Computed values

Mg2Cu2BiSb in P-4m2; BEEF-vdW; density of states within about 0.4 eV of the Fermi level: 0.191 states/eV per atom
platinous sulfide in Fm-3m; LDA; density of states within about 0.2 eV of the Fermi level: 0.463 states/eV per atom; mean Fermi velocity: 10.85 10⁵ m/s; energy relative to the P42/mmc structure: 388.2 meV/atom
AsTe in Fm-3m, +2.4% [001]/[110] shear strain; r2SCAN; calculated band gap: 0.00 eV
Hf2CoAl3 in P63/mmc; PBEsol; energy of formation: -0.49 eV/atom
FeTi2Si2 in Immm, +1.5% [001]/[010] shear strain; r2SCAN+rVV10; density of states within about 0.2 eV of the Fermi level: 0.684 states/eV per atom
Pb2CSn in Ama2; PBEsol; volume: 25.3 Å³/atom
Ti6IrBi in Pm-3, at 1.5 gigapascals; HISS; volume: 16.5 Å³/atom
CuWO3F2 in P21/m; PBEsol; calculated band gap: 0.64 eV
IrPtNi2Al4 in R-3m; rSCAN; calculated band gap: 0.00 eV
ordered Sc0.25Al0.75N in Amm2, Amm2 configuration; PBEsol; median energy of the optical transitions: 6.907 eV
TaNi7 in Fm-3m; r2SCAN (remark: doubtful); spin polarisation near the Fermi level: -77.54 %; largest spin moment on one atom: 0.990 μB
aluminium diboride in P6/mmm, +2% axial strain in the [1-100] direction; r2SCAN; volume: 8.6 Å³/atom
MoCo in Pnma; MACE-MPA-0 (machine-learned potential); energy of formation: 0.09 eV/atom
LiSc2RuO6 in C2/m; r2SCAN; largest spin moment on one atom: 2.055 μB
ordered Hf0.8Zr0.2Mn in P4/mmm; r2SCAN; net moment: 1.25 μB/atom
C13H16Ru in P212121, at 4 gigapascals; HSE06+D3; volume: 7.2 Å³/atom; vs experiment: C13H16Ru (P212121) at ambient pressure: volume = 8.90 Å³/atom (150 K, diffraction)